Simulation summary

## NbMoSe2S2 in P3m1, -0.5% uniaxial strain along [1-100]
PBE+D3(BJ) results
volume: 19 Å³/atom

## Sn$_4$PbGe$_3$ in Pm
DFT-PBEsol results
mean distance from the Pb site to its 4 nearest neighbours: 2.829 Å

## AgCrSe2 in R3m, +1% biaxial strain in the (0001) plane
DFT-PBE results
theoretical band gap: 0.4 eV
experiment: unstrained AgCrSe2 (ordered layered phase, R3m): band gap 0.5 eV (single crystal, optical conductivity from reflectivity)

## ScCdInO4 in R3m, +1.6% biaxial strain in the (0001) plane
DFT-PBEsol results
energy relative to the unstrained cell: 5.311 meV/atom
mean in-plane stress, positive in tension: 3.989 GPa

## Ta4SeTe, sheet
DFT-PBEsol results
density of states within about 0.2 eV of the Fermi level: 0.729 states/eV per atom

## MnCoPtPd in Pmmm, at the lattice parameters of MnCoPtNi
DFT-PBEsol results
net magnetic moment: 1.1 μB/atom

## δ-tungsten mononitride in P$\bar{6}$m2
DFT (r2SCAN) results
elastic constant C13: 300.0 GPa
elastic constant C33: 759.4 GPa
elastic constant C44: 137.4 GPa
Poisson's ratio (Hill average): 0.304
longitudinal speed of sound in a polycrystal: 6.417 km/s
transverse speed of sound in a polycrystal: 3.406 km/s

## ordered Sr$_{0.5}$Ca$_{0.5}$O in Pnma
DFT-PBEsol results
remark: doubtful
hole mass (harmonic mean over directions): 1.280 m_e

## BST50 in Cm, +0.5% strain applied along the [100] axis
DFT-PBEsol results
volume: 12 Å³/atom

## CdMnSSe in R3m
SevenNet-0 (machine-learned potential) results
bulk modulus: 72 GPa

## 2H-SiC in P63mc
PBE0@PBE results
theoretical smallest direct gap: 5.728 eV
experiment: SiC (cubic, F-43m): smallest direct gap 6.0 eV (300 K)

## L10 FeNi
vdW-DF-cx results
volume: 11 Å³/atom
experiment: volume 11.49 Å³/atom (diffraction)

## LaRhGe3 in I4mm, +2.4% biaxial strain in the (110) plane, other dimensions held
DFT (r2SCAN) results
mean distance to the nearest neighbour: 2.614 Å
shortest distance from Ge to its first shell of neighbours: 2.447 Å
longest distance from Ge to its first shell of neighbours: 2.803 Å

## HfSnS4 in P-3m1
PBE+D3(BJ) results
volume: 22 Å³/atom

## GeSb2S4, sheet
PW91 results
remark: doubtful
ionization energy: 5.1 eV

## HfTiZr$_2$S$_8$ in C2/m
DFT (r2SCAN) results
theoretical band gap: 0.4 eV

## ordered GaAs$_{0.5}$P$_{0.5}$ in P2$_1$/m
PET-MAD-S 1.6 (machine-learned potential) results
volume: 22 Å³/atom

## ordered Hf$_{0.625}$Zr$_{0.375}$N in Cm, -3% strain applied along the [010] axis
AM05 results
density of states within about 0.4 eV of the Fermi level: 0.286 states/eV per atom

## In4P3N in P-43m, -0.8% biaxial strain in the (001) plane
MACE-MPA-0 (machine-learned potential) results
energy relative to the unstrained cell: 0.966 meV/atom
mean in-plane stress, positive in tension: -0.804 GPa

## vanadium diiodide in P$\bar{3}$m1
DFT (r2SCAN) results
theoretical band gap: 1.9 eV

## AlNbO4 in Pmn21
PBE+rVV10L results
remark: doubtful: it includes the strain energy of another functional's geometry
formation energy: -2.6 eV/atom

## Sn$_7$Si$_5$ in P3m1, (0001) biaxial strain, ε = -1%
DFT-PBE results
density of states within about 0.4 eV of the Fermi level: 0.143 states/eV per atom
mean in-plane stress, positive in tension: -0.988 GPa

## Si3C2Ge in I-4m2
DFT-PBEsol results
density of states within about 0.2 eV of the Fermi level: 0.196 states/eV per atom

## MgCdZn$_2$O$_4$ in Amm2, [001], [010] shear strain component = +2.25%
DFT-PBEsol results
energy relative to the unstrained cell: 0.358 meV/atom
shear stress: 0.377 GPa

## sodium hydride in Fm$\bar{3}$m, (001) biaxial strain, ε = -0.5%
SCAN results
energy relative to the unstrained cell: 0.198 meV/atom
mean in-plane stress, positive in tension: -0.294 GPa

## Mo2SSe3 in P3m1, +1.2% uniaxial strain along [0001]
DFT (r2SCAN) results
hole mass (harmonic mean over directions): 1.175 m_e

## NiIn$_4$AuSn$_4$ in C2
PET-OMat-S (machine-learned potential) results
bulk modulus: 51 GPa

## ordered PtSe$_{0.25}$S$_{1.75}$, atomically thin sheet, biaxial strain ε$_∥$ = +2%
DFT-PBE results
remark: doubtful
ionization energy: 6.3 eV

## diamond-cubic Ge in Fd-3m
SevenNet-0 (machine-learned potential) results
volume: 24 Å³/atom
experiment: volume 22.64 Å³/atom (298 K, diffraction)

## Li7TaO6 in R3, -1.5% uniaxial strain along [1-100]
DFT-PBE results
remark: doubtful
mean electron effective mass: 2.46 m_e

## BaAu$_3$Ga$_4$ in P4/mmm
PET-OMat-S (machine-learned potential) results
lowest optical phonon at the zone centre (negative if imaginary): 43.92 cm⁻¹

## BaSrTa2O6 in P4/mmm, on the lattice of BaSrRu2O6
DFT-PBE results
remark: doubtful
density of states within about 0.2 eV of the Fermi level: 0.227 states/eV per atom